Simulation summary

DFT (PBE) predicts that ordered Ge0.0625Si0.9375 (space group Amm2, orthorhombic) ((010) in-plane biaxial strain of -2.4%) (remark: doubtful: the gap is so narrow that the bands may be crossed or inverted) has a calculated lowest direct band-gap energy E_dir of 0.055 eV. PBE+D3(BJ) gives Cd3Hg3S5Se (space group Cm, monoclinic) (remark: doubtful: the gap is so narrow that the bands may be crossed or inverted) a calculated lowest direct band-gap energy E_dir of 0.120 eV. HSE06@PBE gives an ultrathin sheet of ordered InCl0.5Br0.5 (biaxial in-plane strain ε = +3%) a calculated lowest direct band-gap energy E_dir of 3.135 eV. HSE06@PBE predicts that Al3P2As (space group P3m1) (-0.5% uniaxial strain along [0001]) has a calculated lowest direct band-gap energy E_dir of 3.212 eV. DFT (PBEsol) predicts that RbLaGe2O6 (space group P4/mmm, tetragonal) has a calculated lowest direct band-gap energy E_dir of 0.569 eV. r2SCAN0 predicts that AlScFe2O6 (space group R3) has a calculated lowest direct band-gap energy E_dir of 5.207 eV and a highest spin moment of any atom of 4.218 μB. HSE06@PBE predicts that NaNbO2 (space group P6_3/mmc, hexagonal) has a calculated lowest direct band-gap energy E_dir of 2.448 eV. HSE06 hybrid DFT predicts that cubic perovskite CaTiO3 has a calculated lowest direct band-gap energy E_dir of 3.840 eV. Measurements on CaTiO3 (orthorhombic perovskite, Pnma) find a smallest direct gap of 3.5 eV (Gamma-Gamma, approximate). DFT-LDA predicts that HgCdTe2 (space group P-4m2) (on the lattice of HgZnTe2) has a calculated lowest direct band-gap energy E_dir of 0.274 eV. HSE06 hybrid DFT gives ordered In0.75Ga0.25N (space group P3m1, trigonal) a calculated lowest direct band-gap energy E_dir of 0.831 eV. DFT (PBEsol) predicts that α-B6O (under uniaxial strain of -0.8% in the [1-100] direction) has a calculated lowest direct band-gap energy E_dir of 1.832 eV. HSE06@PBE predicts that ε-GaTe (space group P-6m2) has a calculated lowest direct band-gap energy E_dir of 1.049 eV. Experiment gives GaTe (P63/mmc) a smallest direct gap of 1.45 eV (film, optical transmission). PBE0@PBE predicts that Mg2SnGeO6 (space group R3) has a calculated lowest direct band-gap energy E_dir of 5.771 eV. DFT (PBE) gives AlGa2P3 (space group Imm2, orthorhombic) a calculated lowest direct band-gap energy E_dir of 1.924 eV. B3LYP predicts that Sn3S4Se2 (space group P-3m1, trigonal) ((0001) in-plane biaxial strain of +0.75%) has a calculated lowest direct band-gap energy E_dir of 2.236 eV. r2SCAN meta-GGA gives orthorhombic tridymite (SiO2) (space group C222_1, orthorhombic) a calculated lowest direct band-gap energy E_dir of 6.167 eV. In the lab, SiO2 (P42/mnm) shows an optical gap of 8.75 eV (single crystal, 290 K, optical absorption threshold). GW (G0W0@PBE) predicts that ordered In0.5Ga0.5N (space group P6_3mc, hexagonal) has a calculated lowest direct band-gap energy E_dir of 0.832 eV. Measurements on In0.5Ga0.5N (alloy, wurtzite, P63mc) find a band gap of 1.75 eV (film, 295 K, optical absorption). PBE0@PBE gives ordered CsPbCl2.5Br0.5 (space group Cmmm, orthorhombic) ([010], [100] shear strain component = +1.5%) a calculated lowest direct band-gap energy E_dir of 3.267 eV. DFT (PBE) gives ordered Zr0.5Hf0.5O2 (space group C2, monoclinic) a calculated lowest direct band-gap energy E_dir of 4.644 eV. rVV10 predicts that alpha-BeCl2 (space group Ibam) (+2% biaxial strain in the (100) plane, other dimensions held) has a calculated lowest direct band-gap energy E_dir of 6.292 eV. TPSS predicts that Ag2PbGeTe4 (space group Ama2) (-0.8% biaxial strain in the (001) plane) has a calculated lowest direct band-gap energy E_dir of 0.506 eV. MS2 predicts that CaTiO2S (space group P4/mmm, tetragonal) has a calculated lowest direct band-gap energy E_dir of 1.644 eV. DFT (PBEsol) predicts that ilmenite CdSnO3 (space group R-3) has a calculated lowest direct band-gap energy E_dir of 1.222 eV. In the lab, CdSnO3 (R-3) shows a band gap of 3.07 eV (ilmenite). rSCAN gives PbAlS2F (space group P4/mmm, tetragonal) ([001], [100] shear strain component = +2.25%) a calculated lowest direct band-gap energy E_dir of 1.093 eV. HSE06 hybrid DFT predicts that rock-salt InN (space group Fm-3m) has a calculated lowest direct band-gap energy E_dir of 1.828 eV. Measurements on InN (P63mc) find a band gap of 0.7 eV (300 K, direct). PBE0@PBE predicts that ordered WSe1.5Te0.5 (space group P3m1, trigonal) ((0001) in-plane biaxial strain of -0.5%) has a calculated lowest direct band-gap energy E_dir of 2.465 eV. PBE0@PBE gives HfMoO5 (space group Pm, monoclinic) a calculated lowest direct band-gap energy E_dir of 3.269 eV. r2SCAN+D4 gives Ca4SbI5 (space group I4/mmm, tetragonal) a calculated lowest direct band-gap energy E_dir of 2.089 eV. HSEsol predicts that AlB2N3 (space group C2/m) has a calculated lowest direct band-gap energy E_dir of 4.180 eV. HSE06@PBE gives LaH2F (space group P6/mmm, hexagonal) (under uniaxial strain of -1% in the [11-20] direction) a calculated lowest direct band-gap energy E_dir of 3.255 eV. DFT (PBE) gives pyrochlore Lu2Ge2O7 (space group Fd-3m) a calculated lowest direct band-gap energy E_dir of 3.670 eV. r2SCAN meta-GGA gives NaLiBi2O6 (space group R3) (on the lattice of NaLiNb2O6) a calculated lowest direct band-gap energy E_dir of 1.166 eV.